[HSE06] KInCl3 (R3), -1% biaxial strain in the (0001) plane: theoretical direct band gap = 3.362 eV
[TASK] ScHBrI (R3m, rhombohedral): theoretical direct band gap = 2.975 eV
[SCAN] KAuTe2 (P4/mbm): theoretical direct band gap = 1.217 eV
[DD-r²SCANH] AlIn3GeO8 (Cm, monoclinic), using the AlGa3GeO8 cell parameters: theoretical direct band gap = 5.048 eV
[DD-r²SCANH] CsAcO2 (P6_3/mmc, hexagonal): theoretical direct band gap = 5.313 eV
[N12-SX] BeHg2Zn2Se5 (I-4m2, tetragonal), uniaxially strained by +2.4% along [100], zero transverse strain: theoretical direct band gap = 1.256 eV
[LDA] CsRbMgSe2 (I-4m2, tetragonal): theoretical direct band gap = 1.242 eV
[PBEsol] GaIn2AlN4 (Cmmm), on the lattice of ScIn2AlN4: theoretical direct band gap = 0.417 eV
[HSE06] TeO2 (C2, monoclinic): theoretical direct band gap = 4.003 eV [experiment: TeO2 (alpha-TeO2 (paratellurite), P41212): smallest direct gap 3.79 eV (powder, diffuse reflectance spectroscopy)]
[HSE12] HfSn2Se6 (C2/m, monoclinic): theoretical direct band gap = 1.378 eV
[PBEsol] Pb2Nb2O7 (C2/m, monoclinic): theoretical direct band gap = 2.900 eV
[revM11] SnSi5 (P2/m, monoclinic) (remark: doubtful): theoretical direct band gap = 4.443 eV
[CAM-B3LYP] trigonal silver fulminate (AgNCO): theoretical direct band gap = 7.271 eV
[LAK] Li2PtO3 (C2/m, monoclinic): theoretical direct band gap = 2.553 eV [experiment: band gap 2.3 eV (UV-visible reflectance)]
[DD-r²SCANH] KBiHf2O6 (P4mm, tetragonal): theoretical direct band gap = 5.350 eV
[HSE03] SiSe2 (I-42d, tetragonal): theoretical direct band gap = 3.309 eV